Simulation summary

rhombohedral TiBaO3, (0001)-plane biaxial strain: +0.8% by GGA-PBE → out-of-plane strain ε⊥ for the (0001) orientation -0.189 %
Ta2Mn2O7 [Fd-3m], ↑↓↑↓ spin stacking of (001) planes by GGA-PBE → theoretical minimum direct energy gap 1.984 eV
Pt2Mo-type Ni2V [Immm] by GGA-PBEsol → unit-cell parameter a 2.497 angstrom, unit-cell edge length b 3.518 angstrom, lattice parameter c 7.505 angstrom, density 8.478 g/cm³, average distance from each atom to its closest neighbor 2.487 angstrom, min. V–1NN distance 2.492 angstrom [measured: a = 2.559, b = 3.549, c = 7.641 Å (diffraction, on the paper's own axes)]
MoVS2Te2 [P-6m2] by PBE+D3(BJ) → DOS within ~0.2 eV of EF 0.634 states/eV per atom, degree of spin polarisation around EF -36.43 %, largest atomic spin magnetic moment 0.460 μ_B
GaAl2In3P3As3 [Cm] by PET-MAD-S 1.6 (machine-learned potential) → volume per atom 24 Å³/atom
Cu2CdCa3O6 [P2/m] by DFT-LDA → volume per atom 12 Å³/atom
hexagonal perovskite MgCsCl3, (0001)-plane biaxial strain: -4.5% by revTPSS → strain-induced change in total energy 14.71 meV per atom, average in-plane stress (tensile positive) -1.958 GPa
CsRbZrI6 [F-43m] by GGA-PBEsol (remark: doubtful) → orientationally averaged effective hole mass (harmonic average) 0.782 mₑ
SnSeTe, two-dimensional crystal by GGA-PBE → DOS within ~0.2 eV of EF 0.388 states/eV per atom
Al3Ga2InP6 [Cm] by SevenNet-l3i5 (machine-learned potential) → bulk modulus B0 72 GPa
CsAlSiO4 [P63] by DFT-LDA → theoretical band-gap energy 4.5 eV
ordered MnPS1.5Se1.5 [Cm], (001)-plane biaxial strain: -1.5% by rev-vdW-DF2 → largest atomic spin magnetic moment 4.117 μ_B, strain-induced change in total energy 3.857 meV per atom, average in-plane stress (tensile positive) -1.868 GPa [measured: unstrained MnPS1.5Se1.5 (alloy, layered rhombohedral, MnPSe3 type, R-3): ordered moment 4.37 μB (for Mn, 15 K, neutron magnetic PDF)]